Compound & Space group & System & experiment & Functional & Remark & Result \\
\hline
Co$_{3}$Ni$_{2}$GeSi$_{4}$ & Amm2 & - & - & GAM & - & electronic DOS in a window of about ±0.2 eV centered on the Fermi energy 0.652 states/eV per atom \\
MnTiSb$_{2}$ & P$\bar{3}$m1 & on the lattice of MnHfSb2 & - & HSE06 & - & electronic DOS in a window of about ±0.2 eV centered on the Fermi energy 0.324 states/eV per atom; spin polarisation in the vicinity of the Fermi level 48.09 %; isotropic shear modulus μ (Hill approximation) 34.30 GPa; Hill Young's modulus E$_{H}$ 82.93 GPa; elastic constant C$_{11}$ 88.40 GPa; elastic constant C$_{12}$ 28.19 GPa \\
C14H8Se2 & P21/c & +2% biaxial strain in the (100) plane & - & r2SCAN+D3(BJ) & doubtful & effective mass of electrons 2.25 m0 \\
Ta$_{2}$W$_{6}$NbCr & Amm2 & - & - & PBEsol & - & formation enthalpy -0.02 eV atom⁻¹ \\
Nb$_{2}$MnFeIr$_{2}$Al$_{2}$ & P$\bar{4}$m2 & +1.5% biaxial strain in the (001) plane, other dimensions held & - & PBEsol & - & electronic DOS in a window of about ±0.2 eV centered on the Fermi energy 0.278 states/eV per atom; spin polarisation in the vicinity of the Fermi level 67.30 %; highest spin magnetic moment among all atomic sites 1.323 μ_B; strain energy 9.207 meV/atom; half-trace of the in-plane stress tensor (compression negative) 7.294 GPa \\
MnPtCu$_{2}$ & I4/mmm & spins 120° spiral & - & PBEsol & - & calculated bandgap 0.00 eV \\
BiGaO3 & R-3c & - & - & r2SCAN & - & effective mass of electrons 0.43 m0 \\
Ta$_{2}$W$_{3}$ & R$\bar{3}$m & -3% uniaxial strain along [0001] & - & LAK & - & electronic DOS in a window of about ±0.2 eV centered on the Fermi energy 0.515 states/eV per atom \\
H$_{2}$Ca$_{2}$O$_{3}$ & P$\bar{3}$m1 & -1.6% uniaxial strain along [11-20] & - & HSE06 & doubtful & hole conductivity effective mass (directional harmonic mean) 1.522 m0 \\
ordered In$_{0.75}$Al$_{0.25}$P & Cm & - & - & r2SCAN & - & atomic volume 24.3 Å³ per atom \\
BaMg$_{2}$Si$_{2}$O$_{7}$ & C2/c & - & - & r2SCAN & - & distance from magnesium to the closest atom in its first coordination shell 1.952 Å; longest Mg–X distance (X = first-shell neighbor) 2.201 Å \\
In$_{2}$Se$_{5}$ & Cc & -2% uniaxial strain along [100] & - & rev-vdW-DF2 & - & calculated E$_{g}$^dir 1.033 eV \\
C$_{6}$H$_{14}$N$_{4}$O$_{4}$S$_{2}$ & P$\bar{1}$ & at 0.5 GPa & - & PBE0-1/3 & - & calculated bandgap 5.09 eV \\
CdRuNi$_{2}$C & P4/mmm & +4.5% uniaxial strain along [100], other dimensions held & - & HSE06 & - & calculated bandgap 0.00 eV \\
Na$_{2}$YLaO$_{4}$ & P2/m & - & - & PBEsol & - & formation enthalpy -2.78 eV atom⁻¹ \\
RbVP$_{2}$O$_{8}$ & C2/m & - & RbVP2O8 (P21/c): volume 14.31 Å³/atom (diffraction) & PET-OMAD-S (machine-learned potential) & - & atomic volume 14.7 Å³ per atom \\
PdCo$_{3}$SiGe$_{3}$ & Cm & - & - & HSE06 & - & formation enthalpy -0.07 eV atom⁻¹ \\
Lu$_{3}$ScSb$_{4}$ & Pm$\bar{3}$m & - & - & PBEsol & doubtful & Im(ñ) at 589 nm 2.193 \\
Mn$_{2}$Ag$_{3}$Al & P4mm & - & - & mBEEF & - & electronic DOS in a window of about ±0.2 eV centered on the Fermi energy 0.404 states/eV per atom; spin polarisation in the vicinity of the Fermi level -21.25 %; highest spin magnetic moment among all atomic sites 4.116 μ_B \\
CsRbK$_{4}$Cl$_{6}$ & C2/m & - & - & LDA & - & atomic volume 30.1 Å³ per atom \\
Ti$_{4}$FeAu$_{3}$ & P4/mmm & - & - & MACE-MPA-0 (machine-learned potential) & - & isotropic shear modulus μ (Hill approximation) 38.66 GPa; Hill Young's modulus E$_{H}$ 105.8 GPa; elastic constant C$_{11}$ 165.7 GPa; elastic constant C$_{12}$ 102.4 GPa; elastic constant C$_{13}$ 125.4 GPa; elastic constant C$_{33}$ 183.0 GPa \\
Fe2PdNi5 & Pbam & +1% biaxial strain in the (001) plane & - & MACE-MPA-0 (machine-learned potential) & - & atomic volume 11.9 Å³ per atom \\
TiSi$_{4}$C$_{5}$ & R3m & -1% uniaxial strain along [1-100] & - & PET-OMat-S (machine-learned potential) & - & strain energy 1.363 meV/atom; σ (uniaxial, tension positive) -3.888 GPa \\
Ti$_{3}$MoSi$_{4}$ & Pmmm & +3% biaxial strain in the (001) plane, other dimensions held & - & r2SCAN & - & mean distance to the closest neighbouring atom 2.607 Å; distance from titanium to the closest atom in its first coordination shell 2.601 Å; longest Ti–X distance (X = first-shell neighbor) 2.934 Å \\